Simulation summary

DFT (PBE) run on Ga₂AlSb₃ [P3m1, No. 156] finished: volume per atom = 30 A^3/atom
GFN1-xTB (tight binding) run on GeBi₂Te₄ [R3̄m, No. 166] (remark: doubtful: it relaxed to a cell whose proportions differ from the given one's by over 8%) finished: volume per atom = 27 A^3/atom [experimental value: volume = 29.61 Å³/atom (diffraction)]
DFT (PBE) run on Hf2SeSH4 [P4/mmm] finished: volume per atom = 19 A^3/atom
DFT-LDA run on Lu₂ScAlO₆ [P6̄m2, No. 187] finished: volume per atom = 12 A^3/atom
rigid-ion Morse (force field) run on m-zirconium dioxide, (100)-plane biaxial strain: +1.6% finished: volume per atom = 12 A^3/atom [experimental value: unstrained ZrO2 (P21/c): volume = 11.70 Å³/atom (diffraction)]
DFT (PBE) run on RbLiTa₂O₆ [P4/mmm, No. 123] finished: volume per atom = 13 A^3/atom
PET-OMat-S (machine-learned potential) run on WRu₃ [Pm3̄m, No. 221] finished: volume per atom = 14 A^3/atom
r2SCAN meta-GGA run on IrSi [P213] finished: volume per atom = 13 A^3/atom [experimental value: IrSi (Pnma): volume = 13.99 Å³/atom (diffraction)]
PET-OMAD-S (machine-learned potential) run on In₃P₂N [Cmc2₁, No. 36] finished: volume per atom = 22 A^3/atom
PET-OMat-S (machine-learned potential) run on zirconium germanate (ZrGeO₄) [Cmmm, No. 65], P = 4.5 GPa finished: volume per atom = 11 A^3/atom [experimental value: ZrGeO4 (I41/a) at ambient pressure: volume = 10.41 Å³/atom (diffraction)]
MACE-MPA-0 (machine-learned potential) run on cubic barium stannate [Pm3̄m, No. 221], Amm2 starting geometry finished: volume per atom = 15 A^3/atom [experimental value: volume = 13.87 Å³/atom (diffraction)]
optB88-vdW run on Cu₄AuAgSn₄ [Pm, No. 6] finished: volume per atom = 19 A^3/atom
r2SCAN meta-GGA run on MgScSe₂I [I4̄m2, No. 119], P = 3 GPa finished: volume per atom = 28 A^3/atom
DFT (PBE) run on SnGeBi₂Sb₂S₈ [P2, No. 3] finished: volume per atom = 26 A^3/atom
r2SCAN meta-GGA run on YScTaNbO₈ [P2, No. 3], ε_[001] = -3.6%, uniaxial finished: volume per atom = 12 A^3/atom
DFT (PBE) run on Li₂Au₃Cl₆ [C2/m, No. 12], P = 3 GPa finished: volume per atom = 21 A^3/atom